{"formula": "Pt5NiNb", "sg": "P4/mmm, tetragonal", "xc": "r²SCAN", "volume [Å³ per atom]": 16}
{"formula": "TaRu2Ge", "sg": "I4/mmm, tetragonal", "xc": "r²SCAN", "volume [Å³ per atom]": 15}
{"formula": "Tl3NpSe3", "sg": "P21/m", "xc": "r2SCAN+rVV10", "volume [Å³ per atom]": 33}
{"formula": "Au3Sb", "sg": "Pmmn, orthorhombic", "xc": "r²SCAN", "volume [Å³ per atom]": 21}
{"formula": "Al4CuYGe2", "sg": "R-3m, rhombohedral", "xc": "r²SCAN", "volume [Å³ per atom]": 19}
{"formula": "Cu3Ti2Si", "sg": "P63/mmc, hexagonal", "xc": "r²SCAN", "volume [Å³ per atom]": 13}
{"formula": "Li2SrSnO4", "sg": "I-42m", "xc": "r²SCAN", "volume [Å³ per atom]": 13}
{"formula": "C6HOF5", "sg": "P21/c, monoclinic", "xc": "r2SCAN+rVV10", "volume [Å³ per atom]": 11, "measured": "volume 11.60 Å³/atom (130 K, diffraction)"}
{"formula": "WNdBa2O6", "sg": "C2/m, monoclinic", "xc": "r2SCAN+U", "volume [Å³ per atom]": 16}
{"formula": "CrMoV2", "sg": "R-3m, rhombohedral", "xc": "r²SCAN", "volume [Å³ per atom]": 14}
{"formula": "AlZn7Ba2", "sg": "P-4m2, tetragonal", "xc": "r²SCAN", "volume [Å³ per atom]": 22}
{"formula": "Zr2P2O12S", "sg": "Cc, monoclinic", "xc": "r²SCAN", "volume [Å³ per atom]": 15}